r²SCAN gives Mg2Zn (Fm-3m) a surface energy of the lowest termination of (001) of 0.591 J/m².
r2SCAN+rVV10 gives Zr3Ge2 (P4/mbm) a bulk modulus of 133 GPa.
r²SCAN gives the (211) surface of MgCu2-type SrAl2 (Fd-3m) a surface energy of 0.84 J/m².
RPBE gives the (210) surface of Tb4Pt3Zn (Pm) (slab: large) an adsorption energy of O by RPBE of -1.96 eV, an adsorption energy of CO by RPBE of -1.08 eV and an adsorption energy of O less that of CO by RPBE of -0.884 eV.
r2SCAN+U gives the (130) surface of Cu3VO6 (Cmc21) an ionization energy of 7.59 eV.
a search for hops corrected in HSE06 (with a learned potential, which alone relaxed some or all structures) predicts that Sr3MgGe2O8 (C2/c) has a migration barrier for interstitial Cu along the easiest path, by HSE06 of 0.404 eV.
r²SCAN gives Os3Te8 (R-3) a volume of 25.0 Å³ per atom.
r²SCAN gives Ta3Ni2 (I4/mmm) a density of 14.56 g/cm³, an energy above competing phases of 104 meV/atom, a cohesive energy of 6.80 eV/atom and a states at Fermi level of 0.69 per eV per atom.
r2SCAN+rVV10 gives LaRhBi2 (P4/nmm) (remark: the magnetic order is undecided) a largest atomic moment of 0.42 μB, a magnetisation of 0.05 T, a size of the spin polarisation at Fermi level of 7 % and a lead of parallel spins over the best other order of 1 meV per magnetic atom.
HSE06 predicts that SrAg2SiSe4 (I222) has a volume of 25.4 Å³ per atom.
r2SCAN+rVV10 predicts that LaScPt (P4/nmm) has a bulk modulus of 82 GPa.
r²SCAN gives Ta2NbAu2 (I4/mmm) a bulk modulus of 203 GPa.
r2SCAN+rVV10 gives Ba9In4H (I4/m) a shear modulus of 8 GPa and a Young's modulus of 22 GPa.
r²SCAN gives the (001) surface of CrTiSe4 (P2/m) an adsorption energy of H by r2SCAN of 0.05 eV.
HSE06 gives CsCu2VSe4 (Ama2) a theoretical band gap of 1.82 eV.
r2SCAN+rVV10 gives KAuI4 (P21/c) a formation energy of -0.62 eV per atom.
optB86b-vdW predicts that SrCaPb (Pnma) has a volume of 34.9 Å³ per atom. Experimentally, it has a volume of 35.84 Å³/atom (diffraction).
PBEsol gives Y15ScAu16 (Fm-3m) a density of 10.61 g/cm³, an energy above competing phases of 34 meV/atom and a states at Fermi level of 0.53 per eV per atom.
r²SCAN gives Ti24Ge8C16O (P-6m2) (spin-unpolarized) a density of 5.41 g/cm³, a cohesive energy of 6.43 eV/atom and a states at Fermi level of 0.353 per eV per atom.
HSE06 gives ZnTiNb2O8 (Cm) a theoretical band gap of 3.77 eV.
HSE06 predicts that ZrSnO4 (Cmmm) has a theoretical band gap of 3.93 eV.
r²SCAN gives a neutral O vacancy (V_O) in Lu2PdO4 (P21/c) a change of the net moment by a vacancy of 0.00 μB.
r²SCAN predicts that V2Mo2C3 (C2/m) has a density of 7.40 g/cm³, an energy above competing phases of 63 meV/atom, a cohesive energy of 6.56 eV/atom and a states at Fermi level of 0.50 per eV per atom.
r²SCAN gives the (010) surface of InNb3O9 (P21) (remark: may be polar) a surface energy of 0.99 J/m².
r²SCAN gives Sc2Te3 (Fddd) a density of 5.17 g/cm³, an energy above competing phases of -52 meV/atom and a cohesive energy of 4.42 eV/atom. When Sc2Te3 (phase not stated) is measured, the density is 5.29 g/cm³ and the cohesive energy is 4.38 eV per atom (heats of formation).
HSE06+D3 gives double perovskite Ca3TeO6 a formation energy of -2.58 eV per atom.
r2SCAN+rVV10 predicts that Li4BaMg2 (I4/mmm) (remark: the magnetic order is undecided) has a largest atomic moment of 0.07 μB, a magnetisation of 0.03 T and a size of the spin polarisation at Fermi level of 4 %.
r²SCAN gives MgSO4 (Pnma) a formation energy of -2.12 eV per atom. As measured, MgSO4 (Pnma) has a formation enthalpy of -1290 kJ/mol (powder, 298.15 K, HCl solution calorimetry by Ko and Daut).
r²SCAN gives N at an interstitial site (N_i) in Mg2C3 (C2/m) a binding energy of one added N atom of -1.06 eV, a volume that one added N atom takes up of 10.6 Å³ and a change of the cell's net moment with one N atom added of 1 μB.
r2SCAN+rVV10 gives the (110) surface plane of ZnMo8O10 (I41md) a work function of 4.03 eV.
r2SCAN+rVV10 gives GeSi2S6 (C2/c) a theoretical band gap of 2.07 eV.
HSEsol predicts that Ga2TeSe4 (I4/m) has a theoretical band gap of 2.19 eV.